Simulation summary

Bi2FeO6Ru [P4/mmm], under 8 GPa | r2SCAN meta-GGA | net magnetic moment μ 0.6 μ_B/atom
ordered GaSe0.5S0.5 [P-3m1] | PBE+D3(BJ) | lowest zone-center optical phonon frequency (negative if imaginary) 20.44 1/cm
As2HfLi5N [P4/mmm] | DFT-LDA (remark: doubtful: the k-mesh, or the interpolation on it, may be too coarse) | electronic density of states near the Fermi level (within about 0.2 eV) 0.105 states/eV per atom
pyrolusite (manganese(IV) oxide), [110] axis strained uniaxially by +2.25% | DFT-LDA | electronic density of states near the Fermi level (within about 0.2 eV) 0.374 states/eV per atom | maximum spin magnetic moment on a single atom 2.261 Bohr magnetons; vs expt.: unstrained MnO2 (P42/mnm): ordered moment = 2.34 μB (for Mn)
wurtzite carborundum, [0001] axis strained uniaxially by -1% | r2SCAN meta-GGA | mean transverse strain ε_trans 0.078 %
Al2PAs [P-4m2], -1% uniaxial strain along [110] | GW (G0W0 from PBEsol) | calculated VBM–CBM gap 2.0 eV
GePdTi [P-62m], [11-20] axis strained uniaxially by -2% | CHGNet 0.3.0 (machine-learned potential) | average volume per atom 16 A^3/atom; vs expt.: unstrained GePdTi (P-62m): volume = 15.52 Å³/atom (293 K, diffraction)
ordered KCl0.8Br0.2 [R-3m] | PET-OMat-S (machine-learned potential) | ΔE_f -2.1 eV atom⁻¹
Co2Mo [Fd-3m], same cell size and shape as NbCo2 | DFT (PBEsol) | net magnetic moment μ 0.6 μ_B/atom
HfNbTi2O8 [Cmm2], +1.5% shear strain between [100] and [001] | DFT (PBEsol) | maximum spin magnetic moment on a single atom 0.218 Bohr magnetons | total energy per atom referenced to zero strain 0.893 meV atom⁻¹ | σ_shear 1.737 GPa
CoHo5Pb3 [P63/mcm] | DFT (PBE) | average volume per atom 27 A^3/atom
Ga2Ge2S5 [P-3m1] | DFT-LDA | average volume per atom 18 A^3/atom
In3Pt2 [P-3m1] | r2SCAN meta-GGA | electronic density of states near the Fermi level (within about 0.2 eV) 0.215 states/eV per atom
HfNbO8Zr2 [P-42m], under 7.5 GPa | DFT (PBEsol) | unit-cell parameter a 5.008 Å | c 5.005 Å | ρ_calc 7.695 g/cm3 | mean nearest-neighbour distance 2.051 Å | average Nb-site bond length (4 nearest neighbors) 1.978 Å
C [R-3] | GW (G0W0 from PBE) | calculated VBM–CBM gap 4.7 eV; vs expt.: C (phase not stated): band gap = 5.47 eV (300 K)
CaCdMo2O8 [I-4], +0.5% equibiaxial strain in (100) | SevenNet-l3i5 (machine-learned potential) | average volume per atom 13 A^3/atom
W2MoReS8 [P3m1], -1.6% biaxial strain in the (0001) plane | PBE+D3(BJ) | strain component in the direction normal to (0001) 0.938 %
ordered PdSi0.25Ge0.75 [Pm] | DFT-LDA (remark: doubtful: it includes the strain energy of another functional's geometry) | ΔE_f -0.5 eV atom⁻¹
CdCoO4Pb2 [P4/mmm] | DFT (PBE) | electronic density of states near the Fermi level (within about 0.2 eV) 0.577 states/eV per atom | spin polarization near the Fermi level -60.35 % | maximum spin magnetic moment on a single atom 1.756 Bohr magnetons
In2PAs [P3m1] | PBE+D3(BJ) (remark: without LO-TO splitting) | highest-frequency Γ mode without LO–TO splitting 304 1/cm
ZnSnO3 [R32], started as R3 | DFT (PBEsol) | ΔE_f -1.6 eV atom⁻¹
S2Se2TiZr [P3m1] | PET-OMat-S+D3(BJ) (machine-learned potential) | lowest zone-center optical phonon frequency (negative if imaginary) 35.43 1/cm
Bi2Na2O3S [Imm2] | DFT (PBE) | unit-cell parameter a 4.724 Å | unit-cell edge length b 4.787 Å | c 14.61 Å | ρ_calc 5.467 g/cm3 | mean nearest-neighbour distance 2.355 Å | shortest Bi–neighbor distance in the first coordination shell 2.230 Å
ordered InSb0.6As0.4 [I-4m2], -2.25% equibiaxial strain in (001) | PET-OMat-S (machine-learned potential) | average volume per atom 33 A^3/atom